Calculated properties

hybrid DFT (HSE06) gives CsCrVI6 (space group P312) a max abs(m) in Cr atomic spheres of 3.22 Bohr magnetons and a max abs(m) in V atomic spheres of 2.67 Bohr magnetons.
hybrid DFT (HSE06) gives SrV(BO3)2 (space group P-1) a max abs(m) in V atomic spheres of 0.80 Bohr magnetons.
hybrid DFT (HSE06) predicts that CsCrP2O7 (space group P21/c) has a max abs(m) in Cr atomic spheres of 2.45 Bohr magnetons.
hybrid DFT (HSE06) predicts that YbAcS3 (space group Cmcm) has a max abs(m) in Yb atomic spheres of 0.97 Bohr magnetons.
hybrid DFT (HSE06) gives BaLa3Cr3TiO12 (space group P2/c) a max abs(m) in Cr atomic spheres of 2.39 Bohr magnetons.
hybrid DFT (HSE06) predicts that BiTiWO6 (space group C2) has a max abs(m) in W atomic spheres of 0.41 Bohr magnetons.
hybrid DFT (HSE06) predicts that Ba2FeNbO6 (space group Fm-3m) has a max abs(m) in Fe atomic spheres of 4.08 Bohr magnetons.
hybrid DFT (HSE06) predicts that K2MnSnCl6 (space group P-1) has a max abs(m) in Mn atomic spheres of 4.48 Bohr magnetons.
hybrid DFT (HSE06) predicts that NdCrTeO6 (space group P-31c) (remark: 4f moments left out) has a max abs(m) in Cr atomic spheres of 2.45 Bohr magnetons.
hybrid DFT (HSE06) predicts that Li4MnV3(PO4)4 (space group Pm) has a max abs(m) in Mn atomic spheres of 4.25 Bohr magnetons and a max abs(m) in V atomic spheres of 2.30 Bohr magnetons.
hybrid DFT (HSE06) gives Fe2O3 (space group Ia-3) a max abs(m) in Fe atomic spheres of 4.02 Bohr magnetons. In the lab, it shows an ordered moment of 4.02 μB (for Fe, 10 K, neutron powder diffraction).
hybrid DFT (HSE06) predicts that Y2MgMnO6 (space group C2/m) has a max abs(m) in Mn atomic spheres of 2.59 Bohr magnetons.
hybrid DFT (HSE06) predicts that TaNb2Se4 (space group C2/m) has a max abs(m) in Ta atomic spheres of 0.72 Bohr magnetons.
hybrid DFT (HSE06) predicts that CaV(CO3)2 (space group R-3) has a max abs(m) in V atomic spheres of 2.30 Bohr magnetons.
hybrid DFT (HSE06) gives Li2CuO2 (space group Immm) a max abs(m) in Cu atomic spheres of 0.70 Bohr magnetons and a max abs(m) in O atomic spheres of 0.15 Bohr magnetons. As measured, it has an ordered moment of 0.96 μB (orthorhombic Immm, for Cu, powder neutron diffraction) and an ordered moment of 0.11 μB (orthorhombic Immm, single crystal, for O, 2 K, single-crystal neutron diffraction).
hybrid DFT (HSE06) gives RbAgCoBr5 (space group C2/c) a max abs(m) in Co atomic spheres of 2.61 Bohr magnetons, a max abs(m) in Ag atomic spheres of 0.26 Bohr magnetons and a max abs(m) in Br atomic spheres of 0.11 Bohr magnetons.